First-principles data

In experiments on unstrained RuAl (Pm-3m), the Poisson's ratio is 0.28 (polycrystal, experimental column of Table 8). We ran PBE on B2 RuAl (lattice fixed to that of TiRu) and found that its elastic constant C44 is 95.39 GPa, its Poisson's ratio from the Hill-averaged bulk and shear moduli is 0.259, its longitudinal wave velocity of the polycrystalline aggregate is 5.936 km/s, its polycrystalline shear wave velocity is 3.383 km/s and its Debye characteristic temperature from elastic data is 458.1 K.
We ran SevenNet-l3i5 (machine-learned potential) on Sn₂ZrBa₃O₉ (space group No. 164) and found that its elastic constant C44 is 90.71 GPa.
We ran MACE-MPA-0 (machine-learned potential) on InCuAg (space group No. 107) and found that its elastic constant C44 is 35.92 GPa and its Poisson's ratio from the Hill-averaged bulk and shear moduli is 0.408.
We ran SevenNet-0 (machine-learned potential) on K2SbNbO6 (space group P4/mmm) and found that its elastic constant C44 is 90.73 GPa, its Poisson's ratio from the Hill-averaged bulk and shear moduli is 0.224, its longitudinal wave velocity of the polycrystalline aggregate is 7.867 km/s, its polycrystalline shear wave velocity is 4.694 km/s and its Debye characteristic temperature from elastic data is 653.3 K.